First-principles data

chalcopyrite CuBSe2 in I-42d, -3% uniaxial strain along [001]
functional: CAM-B3LYP
theoretical energy gap: 5.09 eV

RbLiZrF6 in P312
functional: DFT-LDA
theoretical energy gap: 7.11 eV

SrMg in Pm-3m
functional: HSE06 hybrid DFT
theoretical energy gap: 0.00 eV

Ag4Zn2Si2Se3S5 in P1, +3% uniaxial strain along [100]
functional: r²SCAN+SOC
theoretical energy gap: 1.77 eV

LaFCl2 in C2/c
functional: HSE06 hybrid DFT
theoretical energy gap: 6.46 eV

MoTe2 in P-6m2
functional: DFT-LDA
theoretical energy gap: 0.82 eV
expt.: MoTe2 (2H, P63/mmc): band gap 1.0 eV

B8 MgTe, +3% biaxial strain in the (11-20) plane
functional: HISS+SOC
theoretical energy gap: 1.47 eV
expt.: unstrained MgTe (F-43m): band gap 3.67 eV (2 K)

SrAuBi in I4_1md
functional: HSE06 hybrid DFT
theoretical energy gap: 0.00 eV

Nb4Ni in C2/m, on the lattice of Nb4Pd
functional: HSE06 hybrid DFT
theoretical energy gap: 0.00 eV

La2CN2O2 in P-3m1
functional: MS2
theoretical energy gap: 3.88 eV

Cs2NaAt3 in P-3m1
functional: HSE06 hybrid DFT
theoretical energy gap: 3.65 eV

RbI in P6_3/mmc
functional: DFT (PBEsol)
theoretical energy gap: 3.71 eV
expt.: RbI (rocksalt, Fm-3m): band gap 6.1 eV

Ag2BrCl in Cmmm
functional: DFT (PBEsol)
theoretical energy gap: 0.98 eV

HfZrTiS6 in Cm, +2.4% uniaxial strain along [010]
functional: r²SCAN+D3(BJ)
theoretical energy gap: 0.73 eV

Cs3AuCl2 in I4/mmm
functional: WC
theoretical energy gap: 2.71 eV

LiBiS in P2_1/m
functional: optB88-vdW
theoretical energy gap: 0.00 eV

NiCu3 in Pm-3m, on the lattice of PtCu3
functional: SCAN+rVV10
theoretical energy gap: 0.00 eV
expt.: unstrained Cu0.75Ni0.25 (alloy, Fm-3m): band gap 0 eV (metallic, no gap)

AuGeAs in R3m
functional: evGW0@r²SCAN
theoretical energy gap: 1.07 eV

Ca3SeC3 in Cmmm
functional: HISS
theoretical energy gap: 1.19 eV

Sr4SnAs in Cmcm
functional: DFT-LDA
theoretical energy gap: 0.00 eV

YCuIn3 in I4mm
functional: HSE06 hybrid DFT
theoretical energy gap: 0.00 eV

ScAlN2 in P4/mmm, +1.2% biaxial strain in the (001) plane
functional: r2SCAN meta-GGA
theoretical energy gap: 1.17 eV

ordered AgBr0.2I0.8 in I4/mmm, +1% biaxial strain in the (110) plane
functional: HLE17
theoretical energy gap: 2.13 eV

Mg2CdO3 in P4_2/mmc
functional: r²SCANh
theoretical energy gap: 2.56 eV

L12 TiPt3 in Pm-3m, at 4 GPa
functional: HISS+SOC
theoretical energy gap: 0.00 eV

CsErS2 in R-3m, +1.2% biaxial strain in the (0001) plane
functional: DFT (PBEsol)
theoretical energy gap: 0.17 eV

GePTe3 in R-3, +3% biaxial strain in the (0001) plane, other dimensions held
functional: vdW-DF3-opt2
theoretical energy gap: 0.00 eV

4H-Ge in P6_3/mmc
functional: QSGW
remark: doubtful
theoretical energy gap: 0.77 eV

Cu2PSe4 in I-42m
functional: r2SCAN meta-GGA
theoretical energy gap: 0.00 eV

Y2ScRh3Ni3In3 in Imm2, +1% biaxial strain in the (010) plane, other dimensions held
functional: HSE06 hybrid DFT
theoretical energy gap: 0.00 eV

rutile GeO2 in P42/mnm, +4.5% shear strain between [001] and [100]
functional: DD-r²SCANH
theoretical energy gap: 4.68 eV
expt.: unstrained GeO2 (rutile, P42/mnm): band gap 4.68 eV (10 K, optical absorption)

Ni2Cu2Al in I4/mmm, +1% biaxial strain in the (001) plane
functional: DFT (PBEsol)
theoretical energy gap: 0.00 eV